{"compound": "SbB5N6", "space_group": "P3m1, #156", "method": "r2SCAN+D3(BJ)-ATM+SOC", "average volume per atom [Å³/atom]": 10.9}
{"compound": "Mo3Ti2HfN6", "space_group": "P3m1, #156", "system": "biaxial ε∥ = -0.8%, (0001) plane", "method": "r²SCAN", "(0001) out-of-plane strain [%]": 0.486}
{"compound": "MnP-type NiSi", "space_group": "Pnma, #62", "system": "biaxial ε∥ = -3%, (001) plane", "method": "GGA-PBE", "a [Å]": 4.991, "b-axis lattice constant [Å]": 3.288, "unit-cell parameter c [Å]": 5.792, "density ρ [g/cc]": 6.065, "mean NN distance [Å]": 2.267, "minimum distance from Ni to its nearest neighbors [Å]": 2.267, "observed": "NiSi (orthorhombic Pnma): a = 5.178, b = 3.331 Å (Pnma setting, powder XRD, on the paper's own axes); unstrained NiSi (Pnma): density 5.927 g/cm³ (X-ray)"}
{"compound": "double perovskite MoFeCa2O6", "system": "biaxial ε∥ = -1.5%, (010) plane", "method": "GGA-PBEsol", "remark": "doubtful", "ΔE vs. the undeformed cell [meV atom⁻¹]": 5.007, "average in-plane stress (tensile positive) [GPa]": -4.854}
{"compound": "TiSiO4", "space_group": "Cmmm", "method": "LDA", "theoretical Eg (direct) [eV]": 1.006}
{"compound": "Sc3NSe3", "space_group": "P-62m, #189", "system": "uniaxial strain ∥ [11-20]: +1.5%", "method": "GGA-PBEsol", "D(E) averaged from about 0.2 eV below to about 0.2 eV above EF [states/eV per atom]": 0.064, "ΔE vs. the undeformed cell [meV atom⁻¹]": 1.318, "σ (uniaxial, tension positive) [GPa]": 1.581}
{"compound": "Al3GaIn2P3As3", "space_group": "Cm, #8", "method": "SCAN", "theoretical energy gap [eV]": 1.71}
{"compound": "alpha-Sn", "space_group": "Fd-3m", "method": "rev-vdW-DF2", "bulk modulus K [GPa]": 33, "observed": "bulk modulus 43 GPa (diamond cubic (alpha))"}
{"compound": "C", "space_group": "Fmmm, #69", "method": "optB88-vdW", "average volume per atom [Å³/atom]": 8.8, "observed": "volume 8.74 Å³/atom (diffraction)"}
{"compound": "BiBaLi", "space_group": "P-6m2, #187", "method": "MACE-MPA-0 (machine-learned potential)", "ΔEf [eV per atom]": -0.79}
{"compound": "NiFe", "space_group": "Pm-3m, #221", "method": "WC", "magnetic moment [Bohr magnetons per atom]": 1.73, "observed": "Fe0.5Ni0.5 (alloy, Fm-3m): saturation moment per atom 1.65 μB (magnetisation)"}
{"compound": "B3 BeSe", "method": "revPBE", "theoretical energy gap [eV]": 3.16, "observed": "band gap 4.2 eV"}
{"compound": "Cr3Mo", "space_group": "Cmmm, #65", "system": "ε = +3% along [010], all other strain components zero", "method": "GGA-PBE", "D(E) averaged from about 0.2 eV below to about 0.2 eV above EF [states/eV per atom]": 0.800, "Fermi velocity averaged over the Fermi surface [10⁵ m/s]": 4.566}
{"compound": "Mo4AlS8", "space_group": "F-43m", "method": "GGA-PBEsol", "ΔEf [eV per atom]": -0.93}
{"compound": "ordered W0.5Mo0.5O2", "space_group": "P-421m, #113", "method": "HSEsol", "theoretical energy gap [eV]": 0.00}
{"compound": "BaFe2F8", "space_group": "I422", "method": "PBE+U", "largest on-site spin moment [μ_B]": 4.400}